Computed values

| Compound | Symmetry | Case | Method | Remark | Volume [Å3/atom] | observed |
|---|---|---|---|---|---|---|
| RbAgH$_{3}$ | I4/mmm | - | r2SCAN | - | 15.7 | - |
| HfSnS$_{4}$ | P3m1 | +4.5% uniaxial strain along [1-100] | rVV10 | - | 23.9 | - |
| sodium azide (NaN$_{3}$) | C2/m | - | vdW-DF-cx | - | 14.7 | - |
| ZrTiV2Si2 | P4mm | - | PBEsol | - | 15.1 | - |
| Sb$_{4}$Al$_{4}$P$_{3}$As$_{5}$ | Cm | - | PBE0 | - | 26.6 | - |
| CaGa$_{6}$ | P4/mmm | - | HSEsol | - | 19.5 | - |
| CaNbNO$_{2}$ | P4mm | - | PET-OMAD-S (machine-learned potential) | - | 13.4 | - |
| Ga2AlN2As | P3m1 | at 4 GPa | SG4 | - | 13.7 | - |
| Na$_{2}$In$_{3}$Br$_{5}$ | C2/m | - | MACE-MPA-0 (machine-learned potential) | - | 34.3 | - |
| WReS$_{3}$Te | P3m1 | - | r2SCAN+D3(BJ)-ATM | - | 19.5 | - |
| BaMgGa | P4/nmm | - | AM05 | - | 29.8 | - |
| CaAgMgSi2 | I-4m2 | - | mBEEF | - | 19.8 | - |
| ordered Ga$_{0.2}$Al$_{0.8}$N | Immm | at 6 GPa | PET-OMat-S (machine-learned potential) | - | 8.5 | - |
| BaPdCuGa | R3m | -1.5% biaxial strain in the (0001) plane | PET-OMAD-S (machine-learned potential) | - | 22.2 | - |
| Mn$_{3}$Rh | Pm$\bar{3}$m | +0.75% biaxial strain in the (001) plane | MACE-MPA-0 (machine-learned potential) | - | 12.9 | - |
| silicon disulfide (SiS$_{2}$) | P4$_{2}$/nmc | - | r2SCAN+D3(BJ) | - | 20.8 | SiS2 (I-42d): volume = 21.34 Å³/atom (diffraction) |
| CrSnO$_{2}$ | P6$_{3}$/mmc | - | PET-OMat-S (machine-learned potential) | - | 13.9 | - |
| zinc telluride (ZnTe) | P6$_{4}$22 | -2.4% biaxial strain in the (11-20) plane | LDA | - | 23.6 | unstrained ZnTe (F-43m): volume = 28.22 Å³/atom (diffraction) |
| La$_{2}$Mn$_{2}$O$_{3}$Te$_{2}$ | Immm | - | PBEsol | - | 19.0 | - |
| In$_{2}$AlBN$_{4}$ | I$\bar{4}$ | - | PBEsol+D3(BJ) | - | 11.1 | - |
| Zn$_{3}$Cd$_{3}$Se$_{2}$Te$_{4}$ | P3m1 | - | AM05+U | - | 29.2 | - |
| Zr$_{6}$AgAuZn$_{4}$ | I4/mmm | - | PBEsol | - | 18.2 | - |
| Hf$_{2}$Co | P$\bar{3}$m1 | - | r2SCAN | doubtful | 17.8 | - |
| Ga$_{2}$Al$_{5}$As$_{2}$Sb$_{5}$ | R3m | +2.4% uniaxial strain along [0001] | PET-OMat-S (machine-learned potential) | - | 28.6 | - |